First-principles data

[r²SCAN] CuS (R-3m, rhombohedral): mean atomic volume = 17.0 Å^3/atom [expt.: CuS (P63/mmc): volume 16.96 Å³/atom (295 K, diffraction)]